Calculated properties

1. NbMo3Se8 (Pmm2, no. 25), biaxial ε∥ = -2.25%, (001) plane: r²SCAN+D3(BJ) (remark: doubtful) density of states N(E) averaged over approximately EF ± 0.4 eV 0.257 states/eV per atom
2. Sc2InAlN4 (P2/m, no. 10): B3LYP theoretical lowest direct band-gap energy E_dir 3.157 eV
3. MgZnSe2 (P6_3mc, no. 186): PBEsol+D3(BJ) CBM effective mass 0.13 m_0
4. TiTaNb2N4 (P4/mmm), at 3 GPa: PBE cell volume per atom 10.5 Å3/atom
5. PtNi3SiGe3 (Pm): PET-OMat-S (machine-learned potential) lowest q = 0 optical phonon frequency ν_opt (minus sign if imaginary) 90.52 cm^-1
6. MgCuO2 (P4mm): rev-vdW-DF2 density 3.796 g cm⁻³, average nearest-neighbor distance 1.962 Å, lattice constant a 3.903 Å, lattice parameter c 10.32 Å, mean Cu-site bond distance (CN = 4) 1.963 Å
7. In3Al3N5P (P3m1, no. 156), biaxial ε∥ = +1.6%, (0001) plane: r2SCAN density of states N(E) averaged over approximately EF ± 0.4 eV 0.070 states/eV per atom, average in-plane stress (tensile positive) 3.649 GPa
8. Li7TiO6 (R3, no. 146): PBEsol cell volume per atom 8.8 Å3/atom
9. GeSi3 (P2/m, no. 10): PET-OMAD-S (machine-learned potential) Voigt–Reuss–Hill shear modulus 47.80 GPa, Young's modulus (Voigt–Reuss–Hill average) 120.1 GPa, Hill-averaged Poisson ratio 0.257, calculated Vickers hardness (empirical relation) 7.217 GPa, longitudinal sound velocity vl (polycrystalline) 6.798 km/s, transverse wave speed cT in a polycrystalline solid 3.889 km/s
10. A-type lutetium sesquioxide: PBE elastic stiffness coefficient c33 193.1 GPa, elastic stiffness coefficient c44 85.71 GPa, Hill-averaged Poisson ratio 0.372, longitudinal sound velocity vl (polycrystalline) 4.530 km/s, transverse wave speed cT in a polycrystalline solid 2.046 km/s, Debye temperature from elastic wave velocities 294.6 K [lab value: Lu2O3 (Ia-3): Poisson's ratio = 0.287 (293 K); Lu2O3 (Mn2O3 type, Ia-3): longitudinal speed of sound = 5.073 km/s (polycrystal, 293 K, 96% dense, resonance), transverse speed of sound = 2.772 km/s (polycrystal, 293 K, 96% dense, resonance), Debye temperature = 376.1 K (polycrystal, 293 K, from elastic constants, 96% dense)]
11. Cd2HgZnS4 (P3m1, no. 156), ordered P3m1 structure with 10% unlike-atom pairs: Stillinger-Weber (force field) total energy minus that of the P3m1 configuration in which 20% of pairs are unlike 0.567 meV/atom
12. LaTaO4 (P-4m2), on the lattice of YTaO4: HSE06 theoretical electronic band gap 3.03 eV
13. Rb4TiPtH12 (P-3m1, no. 164): PET-MAD-S 1.6+D3(BJ) (machine-learned potential) (remark: without LO-TO splitting) top zone-centre optical mode 2164 cm^-1
14. InSbSTe2 (R3m, no. 160): PET-OMat-S+D3(BJ) (machine-learned potential) (remark: doubtful: the cell is unstable against strain in DFT) Voigt–Reuss–Hill shear modulus 9.34 GPa, Young's modulus (Voigt–Reuss–Hill average) 25.98 GPa, elastic stiffness coefficient c11 64.20 GPa, elastic stiffness coefficient c12 43.88 GPa, elastic stiffness coefficient c13 24.86 GPa, elastic stiffness coefficient c33 51.16 GPa
15. Nb4NiSi (P4/mcc, no. 124): PBE cell volume per atom 16.2 Å3/atom
16. wurtzite AlN (P63mc), +1% uniaxial strain along [0001], other dimensions held: PBEsol (remark: without LO-TO splitting) top zone-centre optical mode 706 cm^-1 [lab value: AlN (F-43m): highest zone-centre phonon = 646 cm⁻¹ (film, infrared spectroscopic ellipsometry)]